DFT results

[HISS] monoclinic ordered CdS₀.₂Te₀.₈ (Cm, No. 8), neutral Cd monovacancy (site 3 of 5), 30-atom cell: calculated widest gap near the Fermi level = 1.356 eV, largest spin moment on one atom = 0.273 μB
[r²SCAN+SOC] orthorhombic ordered CaRh₂In₀.₅Ga₁.₅ (C222, No. 21), La at the Ca position, 1 in 6 (remark: doubtful: it includes the strain energy of another functional's geometry): substitution energy = -0.73 eV
[r²SCAN+SOC] tetragonal yttrium disilicide (110) surface, 11.1 Å film: density of states within about 0.2 eV of the Fermi level = 0.449 states/eV per atom
[PBEsol] Ni2Nb4S8TeSe3 (P1) (remark: doubtful: it includes the strain energy of another functional's geometry): energy of mixing from NiNb2S4Se2 and NiNb2S4Te2 in the C2/m structure = 0.193 meV/atom
[GAM] BaSrAl4O8 (P1): volume = 14.9 Å³/atom
[SOGGA] trigonal ordered Ba₀.₅Ca₀.₅ZnGe (P3̄m1, No. 164): density of states within about 0.2 eV of the Fermi level = 0.203 states/eV per atom
[PBEsol] monoclinic hafnium germanate (C2/c, No. 15), P at the O position, 1 in 16: net spin moment of the cell = 0.999 μB, largest spin moment on one atom = 0.272 μB
[r²SCAN+SOC] cubic Se₈SiTa₄ (001) surface (F4̄3m, No. 216), 15.5 Å film: calculated band gap = 0.00 eV
[LDA] cubic Ni-In-Sn compound Ni₂In₃Sn (Pn3̄m, No. 224) (remark: doubtful: it includes the strain energy of another functional's geometry): energy of mixing from NiSn2 and NiIn2 in the Fm-3m structure = -12.79 meV/atom
[r²SCAN] tetragonal Rh-Co-Zn compound Rh₉Co₂Zn (P4/mmm, No. 123): lattice constant a = 3.765 Å, lattice constant c = 11.32 Å
[vdW-DF2] orthorhombic tantalum(V) nitride, Sn at the Ta position (site 2 of 2), 1 in 18 (remark: doubtful: it includes the strain energy of another functional's geometry): substitution energy = 6.16 eV
[r²SCAN] monoclinic zirconium niobium nitride Zr₃Nb₄N₇ (Cm, No. 8), neutral Nb monovacancy (site 1 of 4), 42-atom cell, from the pure elements: formation energy = 0.95 eV
[SCAN+rVV10] 2H-barium nickelate, Ga at the Ni position, 1 in 6 (remark: doubtful: it includes the strain energy of another functional's geometry): substitution energy = -0.29 eV
[r²SCAN] alpha-zinc orthovanadate, Hg at the Zn position (site 2 of 2), 1 in 6: calculated widest gap near the Fermi level = 2.744 eV, calculated gap between filled and empty levels = 2.744 eV; vs measured: undoped Zn3V2O8 (Cmce): band gap = 2.96 eV (powder, UV-vis absorption edge with integrating sphere)
[PBEsol] HgBiAs (R3m), (11-20) surface, 10.0 Å film: electron affinity = 3.80 eV
[r²SCAN] tetragonal cobalt distannide (I4/mcm, No. 140), Pd at the Co position, 1 in 8: lattice constant a = 6.341 Å, lattice constant c = 5.483 Å, mean distance from the doped site to its 10 nearest neighbours = 2.800 Å, change in volume per atom = 1.986 %
[r²SCAN] tetragonal CaGeIr₂Si (100) surface (I4mm, No. 107), 8.2 Å film: work function = 4.28 eV
[r²SCAN] rhombohedral chromium ruthenium iron germanide CrRuFeGe (R3m, No. 160), Ga at the Ge position, 1 in 8 (remark: doubtful): net spin moment of the cell = 0.317 μB, largest spin moment on one atom = 2.304 μB
[PBEsol] rhombohedral InS₂Te (112̄0) surface (R3̄m, No. 166), 13.2 Å film: calculated band gap = 0.00 eV
[PBEsol] cubic dimanganese arsenide (110) surface (F4̄3m, No. 216), 9.7 Å film (remark: doubtful): work function = 4.47 eV
[mBEEF] orthorhombic titanium vanadium nitride Ti₃VN₄ (Cmmm, No. 65), neutral vanadium-on-Ti antisite (site 1 of 2), 32-atom cell, from the pure elements (remark: doubtful: it includes the strain energy of another functional's geometry): formation energy = 1.62 eV
[r²SCAN] orthorhombic Sr-Mg-Pd compound SrMg₂Pd (Cmcm, No. 63), La at the Sr position, 1 in 8: mean distance from the doped site to its 13 nearest neighbours = 3.469 Å, change in volume per atom = -1.145 %
[PBEsol] calcium yttrium zirconium nitride Ca₃YZr₂N₆, (010) thin film, about 10 Å thick ({11-20} on the underlying hexagonal axes), with Cd for the outermost Ca: mean distance to the nearest neighbour = 2.190 Å, height between the outermost atoms = 8.294 Å, distance from a replaced site to the nearest atom of the rest of the film = 2.365 Å
[BEEF-vdW] Mg3TiNi4 (P4/mmm), (110) surface, 10.5 Å film: density of states within about 0.2 eV of the Fermi level = 0.674 states/eV per atom
[HISS] hexagonal Ca-Cu-Ga compound Ca₂Cu₃Ga (101̄0) surface (P6₃/mmc, No. 194), 13.8 Å film: calculated band gap = 0.00 eV
[GW (G₀W₀@r²SCAN)] monoclinic ordered In₀.₁₂₅Ga₀.₂₅Al₀.₆₂₅As (Cm, No. 8): calculated widest gap near the Fermi level = 1.851 eV, calculated gap between filled and empty levels = 1.851 eV
[HSEsol] KFeCl4 (P21/c), (001) surface, 9.7 Å film: net magnetic moment = 0.83 μB/atom
[r²SCAN+D3(BJ)] Sb2Te2Se3 (C2/m): formation energy = -0.06 eV/atom
[HSE06] orthorhombic ordered Cs₀.₂₅Rb₀.₇₅CO (Amm2, No. 38): density = 3.498 g/cm³, mean distance to the nearest neighbour = 1.791 Å, lattice constant a = 5.995 Å, lattice constant b = 6.000 Å, lattice constant c = 13.23 Å, mean distance from Cs to its 9 nearest neighbours = 3.096 Å
[SCAN+rVV10] trigonal titanium chromium aluminum carbide Ti₃CrAl₂C₂ (P3m1, No. 156), Zr at the Ti position (site 3 of 3), 1 in 12: density of states within about 0.4 eV of the Fermi level = 0.465 states/eV per atom
[HSE06+D3(BJ)] rhombohedral H₂S₂SeTh₂ (R3̄m, No. 166): calculated smallest direct gap = 3.585 eV
[HSE06] triclinic hafnium telluride Hf₃Te (P1, No. 1), neutral Te monovacancy, 32-atom cell, Hf-rich (remark: doubtful: it includes the strain energy of another functional's geometry): formation energy = 1.60 eV